formula	space group	functional	volume by the RPA [Å³ per atom]	experiment
Bi2HgCs4	No. 164	the RPA on the volume (on PBEsol's orbitals)	48.45	-
Bi2AgCs4Fr	No. 166	the RPA on the volume (on PBEsol's orbitals)	46.97	-
ZnNa2SiSe4	No. 82	the RPA on the volume (on PBEsol's orbitals)	25.30	-
ordered Cs0.5Rb0.5I	No. 123	the RPA on the volume (on PBEsol's orbitals)	44.22	-
MgNa6F8	No. 225	the RPA on the volume (on PBEsol's orbitals)	12.89	-
NaGeSbO5	No. 15	the RPA on the volume (on PBEsol's orbitals)	12.28	volume = 12.40 Å³/atom (diffraction)
BeB2S4	No. 82	the RPA on the volume (on PBEsol's orbitals)	13.98	-
B2AsP	No. 122	the RPA on the volume (on PBEsol's orbitals)	12.70	-
AuLu2NaO4	No. 166	the RPA on the volume (on PBE's orbitals)	14.95	-
Mg5CaN4	No. 164	the RPA on the volume (on PBEsol's orbitals)	12.33	-
Ba2S3	No. 109	the RPA on the volume (on PBEsol's orbitals)	28.56	-
NaBeAs	P63/mmc	the RPA on the volume (on PBEsol's orbitals)	18.75	volume = 18.85 Å³/atom (diffraction)